First-principles data

N-type carriers in In2O(PO4) (space group P-1) was studied in r²SCAN + SOC, where its S (300 K, doping 1e+18 cm⁻³) equals -485 μV K⁻¹, its S (300 K, doping 1e+19 cm⁻³) equals -290 μV K⁻¹, its S (300 K, doping 1e+20 cm⁻³) equals -120 μV K⁻¹ and its S (300 K, doping 1e+21 cm⁻³) equals -29 μV K⁻¹. Within r2SCAN, Ca2ZnSnO5 (space group Cmc21) is found to have a one-dimensional rms displacement of Ca atoms at 0 K of 0.049 Å, a one-dimensional rms displacement of Zn atoms at 0 K of 0.041 Å, a one-dimensional rms displacement of Sn atoms at 0 K of 0.031 Å and a one-dimensional rms displacement of O atoms at 0 K of 0.056 Å. Experimentally, LuGa3 (Pm-3m) has an electron–phonon coupling constant of 0.55 (cubic AuCu3-type, single crystal, by McMillan's formula, specific heat with McMillan inversion). AuCu3-type LuGa3 was studied in r2SCAN, where its plasma frequency ωp equals 7.5 eV, its Fermi velocity vF (rms) equals 0.96 ×10⁶ m/s, its Fermi-level density of states g(EF) summed over spin equals 0.43 per eV per atom, its electron-phonon interaction constant λel-ph equals 0.62, its electron-phonon coupling parameter for transport equals 0.63 and its phonon energy ħω where cumulative λtr(ω) reaches λtr/2 equals 13 meV. Within r2SCAN, KSeO2F (space group P21/m) is found to have a calculated Eg of 3.85 eV.